{"compound": "Pb2ZrSnO6", "space_group": "No. 25", "system": "uniaxially strained by +0.75% along [100]", "method": "HSE06@PBE", "remark": "doubtful: the k-points may have missed a band edge, or a crossing of bands", "calculated band gap [eV]": 3.90}
{"compound": "CaAl2ZrO6", "space_group": "No. 155", "system": "under 4.5 GPa pressure", "method": "HSE06@PBE", "calculated band gap [eV]": 5.74}
{"compound": "rutile titania", "space_group": "No. 136", "method": "GW (G0W0 from PBE)", "calculated band gap [eV]": 3.10, "experimental value": "band gap 3.0 eV (rutile)"}
{"compound": "InGaO3", "space_group": "Cm", "system": "-1.5% biaxial strain in the (100) plane", "method": "PBEsol+D3(BJ)", "calculated band gap [eV]": 0.99, "experimental value": "unstrained InGaO3 (β-Ga2O3 type, C2/m): band gap 3.3 eV (approximate)"}
{"compound": "Al2SbAs", "space_group": "No. 160", "system": "biaxial ε_∥ = -2.4%, (0001) plane", "method": "GW (G0W0 from PBE)", "calculated band gap [eV]": 1.28}
{"compound": "AuBiSn2O6", "space_group": "Pmm2", "method": "HSE06@PBE", "calculated band gap [eV]": 1.25}
{"compound": "NbCrN2", "space_group": "No. 123", "system": "uniaxially strained by +3% along [100]", "method": "HSE06 hybrid DFT", "calculated band gap [eV]": 0.00}
{"compound": "tin(IV) selenide", "system": "sheet, with the lattice vectors of SnS2", "method": "DFT (PBE)", "calculated band gap [eV]": 0.56}
{"compound": "SnZnSSe", "space_group": "No. 187", "system": "under 4 GPa pressure", "method": "HSE06@PBE", "calculated band gap [eV]": 0.66}
{"compound": "chalcopyrite magnesium silicon phosphide", "system": "biaxial ε_∥ = +1.5%, (001) plane", "method": "HSE06@PBE", "calculated band gap [eV]": 1.90, "experimental value": "unstrained MgSiP2 (chalcopyrite, I-42d): band gap 2.03 eV"}
{"compound": "TiMoGe2Si2", "space_group": "C2", "system": "+2.4% biaxial strain in the (100) plane", "method": "r²SCAN+rVV10", "calculated band gap [eV]": 0.00}
{"compound": "cubic perovskite potassium magnesium trifluoride", "space_group": "No. 221", "system": "biaxial ε_∥ = +1%, (110) plane", "method": "HSE06@PBE", "calculated band gap [eV]": 9.08}
{"compound": "Si2GeC", "space_group": "Cm", "method": "DFT-LDA", "calculated band gap [eV]": 0.00}
{"compound": "CdZnSe2", "space_group": "No. 186", "system": "biaxial ε_∥ = -1.5%, (0001) plane", "method": "HSE06@PBE", "calculated band gap [eV]": 1.59, "experimental value": "unstrained CdZnSe2 (alloy, F-43m): band gap 2.1 eV (experimental value quoted from Adachi's 2009 compilation)"}
{"compound": "BiNbO4", "space_group": "P-4m2", "method": "WC", "calculated band gap [eV]": 0.35, "experimental value": "BiNbO4 (phase not stated): band gap 2.6 eV"}
{"compound": "1T-HfSe2", "space_group": "P-3m1", "system": "+3% biaxial strain in the (0001) plane, other dimensions held", "method": "PBE+rVV10L", "calculated band gap [eV]": 0.66, "experimental value": "unstrained HfSe2 (CdI2 type, P-3m1): band gap 1.13 eV (indirect, optical absorption)"}